Simulation summary

Calculations on Ba6Ti3Te2O18 [R-3m] with hybrid DFT (HSE06) yield a calculated least direct gap of 3.38 eV. With HSEsol, we obtain for hexagonal thallous arsenate [No. 173] a volume of 21.2 Å³ per atom. With r²SCAN+U, we obtain for monoclinic Lu2WO6 [No. 13] a calculated least direct gap of 3.70 eV. With r²SCAN+rVV10, we obtain for Mg3SeS2 [Cmcm] a density of 3.24 g/cm³, an energy above competing phases of 36 meV/atom and a cohesive energy of 3.97 eV/atom. Calculations on Sr2HgTe2 [P4/nmm] with r²SCAN+rVV10 yield a density of 6.00 g/cm³ and a cohesive energy of 3.46 eV/atom. Calculations on trigonal Sr3MgCdSb2Te2 [No. 156] with r²SCAN+rVV10 yield a formation energy of -1.31 eV per atom. With hybrid DFT (HSE06), we obtain for trigonal BaCu2GeSe2S2 [No. 152] a formation energy of -0.92 eV per atom. With DFT (r2SCAN), we obtain for trigonal Li2Mg3SnP4 [No. 164] a net magnetic moment of 0.00 μB per atom. Calculations on Nb2O4(CO3) [P-1] with hybrid DFT (HSE06) yield a calculated least direct gap of 4.40 eV and a calculated band gap with spin-orbit coupling of 4.03 eV. With r²SCAN+U, we obtain for orthorhombic Ce5Cu2Th2O16 [No. 70] a formation energy of -3.38 eV per atom. Calculations on monoclinic OsAs4 [No. 14] with r²SCAN+rVV10 yield a density of 8.70 g/cm³, an energy above competing phases of 80 meV/atom and a cohesive energy of 4.26 eV/atom. Calculations on tetragonal CrTi2VN4 [No. 119] with DFT (r2SCAN) yield a largest atomic moment of 2.21 μB, a magnetisation of 0.00 T, a size of the spin polarisation at Fermi level of 0.00 % and a lead of parallel spins over the best other order of -66 meV per magnetic atom. Calculations on (H3O)2(N2O5)(NO3)2 [P-1] with derived from HSE06, and from the study of self-trapping (r²SCAN+rVV10, with the carrier's self-interaction removed), with any spin-orbit correction yield a calculated band gap, with any spin-orbit shift, less the depth of the self-trapped hole's level of 2.41 eV. Calculations on tetragonal CaZn2Sc11S10 [No. 129] with DFT (r2SCAN) yield a calculated band gap of 0.00 eV. With hybrid DFT (HSE06), we obtain for monoclinic Y8O10(O2)F2 [No. 8] a calculated least direct gap of 6.02 eV. With DFT (r2SCAN), we obtain for Be4ThN4 [Cmmm] a formation energy of -1.32 eV per atom. With DFT (PBEsol), we obtain for tetragonal Mn2Rh2Sb [No. 129] a volume of 15.2 Å³ per atom. Calculations on tetragonal ordered Hg0.25Zn3.75Ga0.5Al0.5S4Cl3 [No. 81] with r²SCAN+rVV10 yield a density of 3.66 g/cm³, an energy above competing phases of 29 meV/atom and a cohesive energy of 3.31 eV/atom. Calculations on VMo6S8 [P1] with DFT (r2SCAN) yield a calculated band gap of 0.00 eV. With DFT (r2SCAN), we obtain for the (001) surface of Ca9Pt2O9 [I4/mmm] a surface energy of 0.38 J/m². With r²SCAN+U+rVV10, we obtain for orthorhombic Ni(BF4)F [No. 62] a density of 3.23 g/cm³ and an energy above competing phases of 49 meV/atom. With DFT (r2SCAN), we obtain for hexagonal La6IrGa2 [No. 189] a formation energy of -0.54 eV per atom. Calculations on V2CN [R-3m] with DFT (r2SCAN) yield a calculated band gap of 0.00 eV. Calculations on ScPt [P63/mmc] with DFT (r2SCAN) yield a density of 9.97 g/cm³, an energy above competing phases of 98 meV/atom, a cohesive energy of 6.08 eV/atom and a states at Fermi level of 0.45 per eV per atom. Calculations on trigonal Si7C7H [No. 164] with r²SCAN+rVV10 yield a density of 3.04 g/cm³, an energy above competing phases of 27 meV/atom and a cohesive energy of 6.29 eV/atom. With r²SCAN+rVV10, we obtain for tetragonal BiAl2Te4 [No. 118] a volume of 35.2 Å³ per atom. Calculations on monoclinic Zn3Mo2O9 [No. 11] with hybrid DFT (HSE06) yield a calculated least direct gap of 4.58 eV. Calculations on monoclinic MoTeO6 [No. 14] with r²SCAN+U yield a shear modulus of 94 GPa and a Young's modulus of 205 GPa. With r²SCAN+D4, we obtain for hexagonal zirconium(II) chloride (0001) [No. 194] a surface energy of 0.09 J/m². With a Pourbaix diagram (r²SCAN+rVV10, with tabulated energies of ions and oxides), we obtain for triclinic GdPd15Se31Cl [No. 1] (pH: 7) a driving force to decompose in water at pH 7 and 1.23 V of 2.32 eV per atom, a share of its atoms other than O and H that dissolve or leave as gas at pH 7 and 1.23 V of 67 % and a volume of the solids with oxygen that it turns into at pH 7 and 1.23 V, over its own of 0.4. Calculations on orthorhombic Pt3Hg2Bi2 [No. 63] with DFT (r2SCAN) yield a volume of 24.1 Å³ per atom. With r²SCAN+rVV10, we obtain for orthorhombic TlIn4O5(OH)Cl4 (0 1 0) [No. 36] a semilocal ionisation energy of 7.70 eV and a semilocal electron affinity of 6.27 eV.